Simulation summary

Crystal & Symmetry & System & Method & Bulk modulus B [GPa] & lab value \\
\hline
LaPtSb & F-43m & - & r2SCAN+rVV10 & 96 & - \\
KMgP & P4/nmm & - & r²SCAN & 33 & - \\
B2 ScZn & Pm-3m & - & r²SCAN & 83 & - \\
GdB6 & Pm-3m & - & r²SCAN & 179 & bulk modulus = 190 GPa (single crystal, 298 K, X-ray compression) \\
Na2BF3(BF4)2 & P1 & - & r²SCAN & 18 & - \\
Al4SiC4 & P63mc & - & r²SCAN & 180 & bulk modulus = 182 GPa (powder, 295 K, energy-dispersive synchrotron X-ray diffraction to 6 GPa) \\
NaNO3 & Cc & - & r²SCAN & 26 & NaNO3 (R-3c): bulk modulus = 26.7 GPa \\
YFe2Ge2 & I4/mmm & - & PBEsol & 135 & - \\
Mo3Be & Cmcm & - & r²SCAN & 248 & - \\
alpha-V3S & - & - & PBE & 199 & - \\
Co3InGe2 & P6/mmm & - & r²SCAN & 162 & - \\
TiCrBeB2 & P42/mnm & ISPIN = 1 & r²SCAN & 229 & - \\
TaBe2 & Fd-3m & - & r²SCAN & 174 & - \\
Li2TiF6 & P42/mnm & - & r²SCAN & 57 & - \\
CeRu2Si2 & I4/mmm & - & PBE & 141 & - \\
LiBS2 & I-42d & - & PBE & 70 & - \\